Simulation summary

According to revPBE, L12 AuPd3 has a bulk modulus B_0 of 142 GPa. At the DFT-PBEsol level, CoNiSi2 (space group P21) (uniaxially strained by -2% along [100]) shows a maximum first-shell Ni–neighbour separation r_max of 2.745 Å and an average Poisson strain of 0.660 %. According to DFT-PBEsol, ordered PbHf0.5Ti0.5O3 (space group Pmm2) (remark: without LO-TO splitting) has a highest phonon wavenumber at q = 0 (without LO–TO splitting) of 721 cm⁻¹. At the DFT-PBE level, CrAl3O6 (space group R3) shows an enthalpy of formation of -2.74 eV atom⁻¹. According to DFT-PBE, TiTa2Nb2N5 (space group C2/m) (+3% biaxial strain in the (010) plane) has a theoretical bandgap energy of 0.00 eV. According to rigid-ion Morse (force field), Mg2TiGeO6 (space group R3) has an elastic stiffness coefficient c44 of 59.88 GPa. At the PET-MAD-S 1.6 (machine-learned potential) level, ordered K3Ta0.5Nb0.5Se4 (space group R3) (remark: without LO-TO splitting) shows a highest phonon wavenumber at q = 0 (without LO–TO splitting) of 321 cm⁻¹. At the EAM (force field) level, AgCu2Al (space group R3m) shows a lowest zone-center optical phonon frequency (negative if imaginary) of 60.78 cm⁻¹. According to DFT-PBE, TaSi3C2Ge2 (space group Cm) has an average DOS within approximately ±0.2 eV of the Fermi level of 0.190 states/eV per atom. At the AM05 level, ordered In0.25Ga0.25Al0.5P (space group P-4m2) shows an average volume per atom of 21.9 Å^3/atom. According to PET-MAD-S 1.6 (machine-learned potential), chalcopyrite CuInS2 (space group I-42d) has an average volume per atom of 21.2 Å^3/atom. In the lab, CuInS2 (I-42d) shows a volume of 21.22 Å³/atom (diffraction). At the HSE06@PBE level, InGaP2 (space group P3m1) (-0.75% biaxial strain in the (10-10) plane) shows a theoretical bandgap energy of 1.30 eV. In experiments on unstrained Ga0.5In0.5P (alloy, F-43m), the band gap is 1.9 eV (298 K, direct, random alloy (disordered Ga/In)). At the PBE+U level, LiMnO2 (space group P-1) shows a net magnetization of 0.00 μB per atom. According to PET-OMAD-S (machine-learned potential), ordered In0.25Ga0.75Sb (space group P-43m) has a lowest zone-center optical phonon frequency (negative if imaginary) of 44.17 cm⁻¹. According to DFT-PBEsol, SrPbTi2O6 (space group P4/mmm) (remark: doubtful) has a hole eff. mass (directional harmonic avg.) of 1.374 m_e. At the DFT-PBEsol level, BaSrMnWO6 (space group F-43m) (P = 8 GPa) shows a length of lattice vector a of 7.809 Å, a mass per unit volume of 7.807 g/cm3, a mean nearest-neighbour distance of 2.102 Å, a shortest center-to-vertex distance in the O coordination polyhedron of 1.933 Å, a maximum first-shell O–neighbour separation r_max of 1.972 Å and a volumetric change of -9.480 %. At the DFT-PBEsol level, ordered Mg0.5Zn0.5O (space group R-3m) (uniaxially strained by -1.5% along [11-20]) shows a strain energy of 1.815 meV per atom and an applied uniaxial stress (σ > 0 for tension) of -3.911 GPa. According to PBE+D3(BJ), WMoS4 (space group P-6m2) (+1.8% shear strain between [1-100] and [0001]) has a theoretical bandgap energy of 0.79 eV. Experiment gives unstrained WMoS4 (alloy, P63/mmc) a band gap of 1.4 eV (photoluminescence at ambient conditions). At the PBE+U level, Sr4Mg3CoF16 (space group Cm) shows a length of lattice vector a of 18.64 Å, a unit-cell edge length b of 3.993 Å, a c of 11.43 Å and a β angle of the conventional unit cell of 127.7 degrees. According to DFT-PBEsol, CrB (space group Cmcm) (+1.6% equibiaxial strain in (001), other strain components zero) has a mean nearest-neighbour distance of 1.966 Å, a shortest center-to-vertex distance in the Cr coordination polyhedron of 2.156 Å and a maximum first-shell Cr–neighbour separation r_max of 2.290 Å. At the DFT-PBEsol level, GaNbO4 (space group C2/m) (-0.75% biaxial strain in the (010) plane) shows a strain energy of 1.513 meV per atom and a mean in-plane normal stress in the tension-positive convention of -2.395 GPa. According to DFT-PBE, LaFeO3 (space group Pm-3m) (remark: doubtful: it includes the strain energy of another functional's geometry) has an energy relative to the R-3c phase of 28.90 meV per atom. According to PBE0@PBE, ordered Hf0.5Zr0.5O2 (space group Cmmm) has a theoretical E_g (direct) of 6.374 eV. According to DFT-PBEsol, NbVO5 (space group Cm) has an average volume per atom of 13.0 Å^3/atom.